According to r²SCAN+D3(BJ), C$_{20}$H$_{14}$N$_4$ (space group No. 2) (under 6 GPa) has a volume per atom of 7.7 Å³/atom. When C20H14N4 (P-1) at ambient pressure is measured, the volume is 10.10 Å³/atom (150 K, diffraction).
At the PET-MAD-S 1.6 (machine-learned potential) level, Ru7Al (space group Fm-3m) shows a volume per atom of 13.6 Å³/atom.
At the GGA-PBEsol level, CuAuAgSn$_2$ (space group No. 156) shows a volume per atom of 19.9 Å³/atom.
At the HSE level, LiGaC$_4$N$_4$ (space group No. 215) shows a volume per atom of 20.9 Å³/atom.
According to HSE06+D3, CHP$_5$O$_3$ (space group No. 9) has a volume per atom of 14.3 Å³/atom.
According to r²SCAN, CsCN (space group No. 59) has a volume per atom of 31.5 Å³/atom.
According to MACE-MPA-0 (machine-learned potential), YZr$_2$Co$_4$Zn (space group No. 166) (remark: doubtful: it relaxed to a cell whose proportions differ from the given one's by over 8%) has a volume per atom of 16.0 Å³/atom.
At the rev-vdW-DF2 level, AgTeO$_3$ (space group No. 12) shows a volume per atom of 16.3 Å³/atom.